1. SrHf2O5(010) surface [#38]: r2SCAN ionization energy 5.1 eV
2. Au3Zn [#139]: r2SCAN energy of formation -0.1 eV/atom
3. Zn4Re2Te5O26 [#148]: r2SCAN+rVV10 computed band gap 0.8 eV
4. Cu3Au-type TiPt3: r2SCAN volume 15 Å³/atom; vs experiment: volume = 14.80 Å³/atom (diffraction)
5. Ag23Hg(AsO4)7(SO4) [#1]: HSE06 volume 15 Å³/atom
6. Pd6InBi11 [#8]: r2SCAN density 11.11 g/cm³, energy above competing phases 43 meV/atom, cohesive energy 3.09 eV/atom, states at Fermi level 0.42 per eV per atom
7. SrBi2Se4 [#74]: r2SCAN+rVV10 net moment 0.0 μB/atom
8. InGaF6 [#148]: HSE06 computed band gap 7.0 eV
9. BaAu2O4 [I41/a]: HSE06 computed least direct gap 3.11 eV, computed band gap with spin-orbit coupling 3.02 eV
10. VNi2Be [P63/mmc], (11-21) surface, no spin: PBEsol surface energy 2.7 J/m2
11. Be2HfZrTe2 [#38]: r2SCAN+rVV10 shear modulus 40 GPa, Young's modulus 95 GPa
12. Ba3PS [#156]: r2SCAN+rVV10 volume 42 Å³/atom
13. PbMg11Te12 [#156], H_{i}: r2SCAN, against HSE06's band edges defect's donor level, below the conduction-band bottom 1.55 eV, defect's acceptor level, above the valence-band top 0.55 eV, defect's deepest level, from the nearer band edge 0.55 eV, formation energy of interstitial H⁺ at the valence-band top 1.18 eV
14. TiSn3 [#136]: PBEsol shear modulus 35 GPa, Young's modulus 91 GPa
15. Mg3VS4 [#65]: r2SCAN shear modulus 59 GPa, Young's modulus 142 GPa
16. Ti4Al2Bi [#129]: r2SCAN net moment 0.0 μB/atom
17. Rb4BP2 [R-3m]: r2SCAN+rVV10 energy of formation -0.4 eV/atom
18. CsSi21As3 [#6]: r2SCAN density 2.70 g/cm³, energy above competing phases 55 meV/atom, cohesive energy 4.33 eV/atom, states at Fermi level 0.14 per eV per atom
19. Mn4Al5Si3 [#8]: r2SCAN largest atomic moment 0.89 μB, magnetisation 0.00 T, size of the spin polarisation at Fermi level 0.00 %, lead of parallel spins over the best other order -23 meV per magnetic atom
20. Mn2C [#141]: r2SCAN net moment 0.0 μB/atom
21. NaCaBiWO6 [#33]: r2SCAN shear modulus 22 GPa, Young's modulus 56 GPa
22. GdCuHg6Cd8Te8Se8 [#6]: HSE06 computed band gap 0.6 eV
23. CoHfO3 [#148]: r2SCAN+U net moment 0.0 μB/atom
24. Mg2PdF6 [P42/mnm], (110) surface: r2SCAN surface energy 0.7 J/m2